Calculated properties

crystal & symmetry & case & functional & remark & result & experiment \\
\hline
Sr₇Cu₂₄CdO₃₂ & Cmmm, No. 65 & - & r2SCAN+U & - & net magnetic moment μ 0.00 μB/atom & - \\
Ti5CN3 & R3m & - & r2SCAN & - & bulk modulus K 231 GPa & - \\
ordered TiFe₂Sn₀.₅Si₀.₅ & P4/mmm, No. 123 & - & r2SCAN & - & bulk modulus K 190 GPa & - \\
KFeSi₃O₈ & P1̄, No. 2 & - & r2SCAN+U & - & bulk modulus K 56 GPa & - \\
CsYAl₂Sb₂Te₂ & P3̄m1, No. 164 & - & HSE06 & - & theoretical direct gap Eg^dir 1.59 eV; theoretical Eg (with SOC) 0.98 eV & - \\
Cd₂In₂Se₅ & C2, No. 5 & - & r2SCAN+rVV10 & - & atomic volume 28.5 A^3/atom & - \\
Pd₂PTe₃(0001) surface & P3̄m1, No. 164 & - & r2SCAN & - & adsorption energy of intact H₂S (r²SCAN) -0.13 eV & - \\
Li₁₀Lu₁₀O₁₉ & Imm2, No. 44 & - & r2SCAN & - & high-frequency dielectric constant ε∞ (r2SCAN) 4.19 & - \\
Nd₂Se₃ & Fddd, No. 70 & - & r2SCAN & 4f moments left out & net magnetic moment μ 0.00 μB/atom & - \\
CsNaBiS₂ & Pc, No. 7 & - & r2SCAN+rVV10 & - & net magnetic moment μ 0.00 μB/atom & - \\
ZrTaS₄ & P2/m, No. 10 & - & r2SCAN+D4 & - & net magnetic moment μ 0.00 μB/atom & - \\
ordered K₀.₅Li₀.₅TaW₈Se₃S₁₅ & P3̄m1, No. 164 & - & r2SCAN+rVV10 & - & percentage of total facet area from the dominant form in the equilibrium morphology 65 %; equilibrium crystal shape (ECS) elongation 1 & - \\
CaIrZn & Cmcm & (112) surface & r2SCAN & - & surface energy γ 1.18 J m⁻² & - \\
Ba3Sn2O7 & I4/mmm & - & r2SCAN & - & bulk modulus K 125 GPa & - \\
CaScHfN₃ & P3₁12, No. 151 & - & HSE06 & - & theoretical band gap Eg 1.39 eV & - \\
ordered Ba₂.₅Sr₃.₅ScInIr₂O₁₂ & P2, No. 3 & - & r2SCAN & - & net magnetic moment μ 0.00 μB/atom & - \\
KSbTe₂ & Fd3̄m, No. 227 & - & HSE06 & - & theoretical band gap Eg 1.37 eV & - \\
ordered Sc₀.₅Ga₀.₅N & Pna2₁, No. 33 & - & r2SCAN & - & G 60 GPa; Young's modulus of elasticity 160 GPa & - \\
Pd₃Se₄ & Fd3̄m, No. 227 & - & r2SCAN & - & bulk modulus K 96 GPa & - \\
LaBi₃O₆ & P1, No. 1 & - & r2SCAN & - & atomic volume 18.4 A^3/atom & - \\
Ga(NH₂)F₂ & Pnma, No. 62 & - & r2SCAN & - & electron effective mass m* 0.50 mₑ & - \\
Nb₇C₆ & R3̄, No. 148 & - & PBEsol & - & bulk modulus K 262 GPa & - \\
Rb5Li4CuMg2Zn3TeS9 & Imm2 & - & r2SCAN+rVV10 & - & atomic volume 22.4 A^3/atom & - \\
BaTa₂O₆ & P3̄1m, No. 162 & - & r2SCAN & - & hole self-trapping energy 0.78 eV; hole polaron level depth (ε_pol − E_VBM) 2.51 eV & - \\
Bi2SF4 & C2/m & - & r2SCAN+rVV10 & - & net magnetic moment μ 0.00 μB/atom & - \\
Ba₇Ru₄O₁₅Cl₂ & R3̄m, No. 166 & - & r2SCAN & the magnetic order is undecided & net magnetic moment μ 0.07 μB/atom & - \\
Ga₁₃BiAs₁₂ & R3, No. 146 & - & a fit to the RPA's screening (on r2SCAN's bands) & - & reciprocal screening length 1.18 Å⁻¹ & - \\
BiScO4 & P2/c & (101) surface & band alignment in G0W0 (on r2SCAN's bands) & about 1.3 eV less on a face of like energy & G₀W₀ ionization energy (IE) of the lowest-energy facet 8.03 eV; EA (G0W0) 5.28 eV & - \\
Mg4Sn2Te3I6 & P-3m1 & - & r2SCAN+rVV10 & - & G 12 GPa; Young's modulus of elasticity 31 GPa & - \\
Pt₃CuAg₂ & R3̄m, No. 166 & - & r2SCAN & - & E_form -0.11 eV atom⁻¹ & - \\
xenotime-type LuAsO₄ & - & - & r2SCAN & - & atomic volume 12.7 A^3/atom & volume = 12.53 Å³/atom (diffraction) \\
NaNb₈C₆As₄ & P2/m, No. 10 & - & r2SCAN & - & mass density 6.52 g/cm3; energy relative to the most stable decomposition products 95 meV per atom; cohesive energy 6.35 eV atom⁻¹; DOS(EF) 0.42 per eV per atom & - \\